Task: estimate the PBEsol result for the neutral V_Zn defect in ordered ZnGa₀.₅Al₁.₅O₄ [R3̄m, #166] (28-atom cell).
Answer: total spin moment per cell 2 μB and largest local spin magnetic moment μ_spin 0.383 μB

Q: What does PBEsol give for ordered Na₂MgSe₀.₅S₁.₅ [Fmm2, #42]?
A: The ρ is 2.073 g/cc, the average distance from each atom to its closest neighbor is 2.638 angstrom, the a-axis lattice constant is 8.845 angstrom, the b lattice parameter is 8.870 angstrom, the cell length c is 12.90 angstrom and the mean Se–neighbor distance (6 nearest neighbors) is 2.770 angstrom.

Q: What does PBE give for the neutral V_Sr defect in PtSiSr [P2₁3, #198] (24-atom cell)?
A: The density of states N(E) averaged over approximately E_F ± 0.4 eV is 0.353 states/eV per atom.

Task: estimate the PBE+D3(BJ) result for a 2D slab of 3R-CS₂Ta₂ (2 layers).
Answer: average distance from each atom to its closest neighbor 2.328 angstrom, thickness between the outermost atoms 14.01 angstrom and average interlayer spacing 8.388 angstrom

Task: estimate the PBE0@PBE result for the (11-20) surface of Al2PAs [R3m] (7.9 Å film).
Answer: computed min. direct gap 2.936 eV

Task: estimate the PBE+D3(BJ) result for the Sn_Bi defect (site 1 of 2) in ordered BiSbSe₀.₅Te₂.₅ [Cm, #8] (1 in 6).
Answer: substitution energy E_sub 0.06 eV

Q: What does PBEsol give for the F_O defect in tetragonal HfO₂ (under +0.5% of biaxial strain in the (001) plane, 6.25% F)?
A: The a-axis lattice constant is 3.570 angstrom, the cell length c is 5.101 angstrom, the ⟨d⟩ from the doped site to its 2 NNs is 2.136 angstrom and the atomic volume change ΔΩ/Ω_0 is -0.385 %.

Q: What does LDA give for the (112̄0) surface of CaO₃Zr [P3m1, #156] (3.5 Å film)?
A: The ionization potential is 5.83 eV.

Q: What does MS2 give for the (110) surface of zinc-blende AlAs [F-43m] (4.0 Å film)?
A: The CBM depth below vacuum is 3.63 eV.
In the lab, AlAs (F-43m) shows an electron affinity of 3.5 eV (approximate value).

Task: estimate the PET-OMAD-S (machine-learned potential) result for the (112̄0) surface of PbSSeSn [R3m, #160] (8.5 Å film).
Answer: surface energy per unit area 0.30 J m⁻²

Task: estimate the WC result for a neutral H interstitial in beta-Ti3Au [Pm-3n] (32-atom cell, Au-rich) (remark: doubtful: it includes the strain energy of another functional's geometry).
Answer: E_f -0.91 eV

Q: What does PET-OMAD-S (machine-learned potential) give for the neutral V_Cu defect in Al₄CuPt₃ [R3, #146] (32-atom cell, from the pure elements)?
A: The E_f is 0.45 eV.

Q: What does PBE give for the (100) surface of Co₂Si [Pnma, #62] (7.3 Å film)?
A: The average distance from each atom to its closest neighbor is 2.304 angstrom, the film thickness measured between the outermost atomic centers is 6.469 angstrom and the shortest interatomic distance d_min is 2.249 angstrom.

Q: What does PBE give for the (100) surface of HfV3 [Cmmm] (9.2 Å film)?
A: The work function φ is 3.29 eV.

Task: estimate the PET-OMat-S (machine-learned potential) result for ordered Mg₀.₅Zn₀.₅ [Amm2, #38] (remark: doubtful: it relaxed to a cell whose proportions differ from the given one's by over 8%).
Answer: volume per atom 18.3 Å3/atom

Q: What does PBEsol0 give for Hf₃SSe₅ [P3m1, #156]?
A: The computed largest spacing between adjacent energy levels near the Fermi level is 1.753 eV and the computed gap between the highest occupied and lowest unoccupied levels is 1.753 eV.

Q: What does rev-vdW-DF2 give for a sheet of In2TeSe [P63mc] (1 layer)?
A: The directionally averaged hole effective mass (harmonic mean) is 0.222 m₀.

Task: estimate the optB88-vdW result for a 2D slab of BaClPSn [R3m, #160] (2 layers) (remark: doubtful).
Answer: CBM depth below vacuum 3.74 eV

Task: estimate the PBE+D3(BJ) result for a sheet of epsilon-InSe [P-6m2] (1 layer).
Answer: directionally averaged hole effective mass (harmonic mean) 3.767 m₀

Q: What does LDA (VWN) give for a 2D slab of GaS [R3̄m, #166] (4 layers)?
A: The computed min. direct gap is 1.438 eV.
Experimentally, GaS (3-layer polytype, R-3m) has a band gap of 2.55 eV (film, room-temperature photoluminescence).

Q: What does PBE+D3(BJ) give for a 2D slab of SSe₃SnZr [Cm, #8] (2 layers)?
A: The average distance from each atom to its closest neighbor is 2.621 angstrom, the thickness between the outermost atoms is 9.370 angstrom and the average interlayer spacing is 6.082 angstrom.

Task: estimate the PET-MAD-S 1.6+D3(BJ) (machine-learned potential) result for AgBiI₄ [Imma, #74].
Answer: volume per atom 37.6 Å3/atom

Q: What does PBEsol give for the (100) surface of CO₂Ti₂ [I4̄m2, #119] (8.2 Å film)?
A: The ionization potential is 4.07 eV.

Q: What does HSE06 give for the (100) surface of CuIn₂PS₂ [I4̄m2, #119] (8.0 Å film)?
A: The computed energy band gap is 0.84 eV.